According to GGA-PBEsol, InAuO2 in R-3m has an average volume per atom of 14.7 Å^3/atom.
According to PET-MAD-S 1.6 (machine-learned potential), AlGa5N4P2 in P3m1 (-1.5% (0001) biaxial strain) has an average volume per atom of 13.5 Å^3/atom.
According to PET-OMAD-S (machine-learned potential), AlGaSb2 in C2/m has an average volume per atom of 22.7 Å^3/atom.
According to PBE+D3(BJ), Ge2CO2 in I-4m2 has an average volume per atom of 12.3 Å^3/atom.
At the PET-MAD-S 1.6 (machine-learned potential) level, HgCd5Te6 in C2/m (at 4 GPa) shows an average volume per atom of 26.4 Å^3/atom.
According to GGA-PBEsol, ScInSe3 in I-4m2 (-3% biaxial strain in the (001) plane) has an average volume per atom of 24.6 Å^3/atom.
According to rev-vdW-DF2, PbTiS2Se2 in P3m1 has an average volume per atom of 23.2 Å^3/atom.
According to GGA-PBEsol, Ta2NaKS6 in P4/mmm has an average volume per atom of 22.0 Å^3/atom.
According to CHGNet 0.3.0+D3(BJ) (machine-learned potential), rhombohedral TiBaO3 has an average volume per atom of 13.1 Å^3/atom. Measurements on it find a volume of 12.84 Å³/atom (diffraction).
According to rigid-ion Morse (force field), TiCoLi2O4 in P2/m has an average volume per atom of 9.3 Å^3/atom.
At the GFN1-xTB (tight binding) level, Ga3SbN4 in Amm2 (remark: doubtful: it relaxed to a cell whose proportions differ from the given one's by over 8%) shows an average volume per atom of 13.3 Å^3/atom.
According to PET-OMat-S (machine-learned potential), Ti2Si3C5 in R3m has an average volume per atom of 11.6 Å^3/atom.